Calculated properties

Cu2MoSe4 (space group I-42m) | r2SCAN+rVV10 (remark: without LO-TO splitting) | highest Γ-point phonon frequency 337 cm⁻¹
monoclinic Ag2Mn2GeS6 (space group C2/m) | r²SCAN (remark: without LO-TO splitting) | highest Γ-point phonon frequency 349 cm⁻¹
BaSO4 (space group Pnma) | r²SCAN (remark: without LO-TO splitting) | highest Γ-point phonon frequency 1224 cm⁻¹; vs expt.: highest zone-centre phonon = 1167 cm⁻¹ (Raman)
Ba2GaSbO (space group P21/m) | r2SCAN+rVV10 (remark: without LO-TO splitting) | highest Γ-point phonon frequency 479 cm⁻¹
monoclinic BaCaP4O12 (space group P21/c) | r²SCAN (remark: without LO-TO splitting) | highest Γ-point phonon frequency 1316 cm⁻¹
tetragonal Mg3PN (space group P4/mbm) | r²SCAN (remark: without LO-TO splitting) | highest Γ-point phonon frequency 580 cm⁻¹
hexagonal dysprosium nickel gallium sulfide (Dy3NiGaS7) (space group P63) | r²SCAN (remark: without LO-TO splitting) | highest Γ-point phonon frequency 392 cm⁻¹
tetragonal MgZrPd2Bi2 intermetallic (space group I-42d) | r²SCAN (remark: without LO-TO splitting) | highest Γ-point phonon frequency 199 cm⁻¹
tetragonal BIT | r²SCAN (remark: has imaginary modes; without LO-TO splitting) | highest Γ-point phonon frequency 833 cm⁻¹
LaOTeSe2 (space group P4/nmm) | r²SCAN (remark: without LO-TO splitting) | highest Γ-point phonon frequency 444 cm⁻¹
monoclinic bismuth manganese fluoride (Bi2MnF8) (space group C2/m) | r2SCAN+U (remark: has imaginary modes; without LO-TO splitting) | highest Γ-point phonon frequency 429 cm⁻¹
SiOF2 (space group P21) | r2SCAN+rVV10 (remark: without LO-TO splitting) | highest Γ-point phonon frequency 1200 cm⁻¹
monoclinic LaYO2Se (space group P21/m) | r²SCAN (remark: without LO-TO splitting) | highest Γ-point phonon frequency 501 cm⁻¹
cubic double perovskite barium zinc tungstate | r²SCAN (remark: without LO-TO splitting) | highest Γ-point phonon frequency 813 cm⁻¹; vs expt.: highest zone-centre phonon = 822 cm⁻¹ (powder, Raman)
monoclinic calcium silver ruthenium oxide (Ca2Ag3RuO6) (space group C2/m) | r²SCAN (remark: without LO-TO splitting) | highest Γ-point phonon frequency 655 cm⁻¹
cubic cobalt iron sulfide (Co5FeS8) (space group F-43m) | r²SCAN (remark: without LO-TO splitting) | highest Γ-point phonon frequency 389 cm⁻¹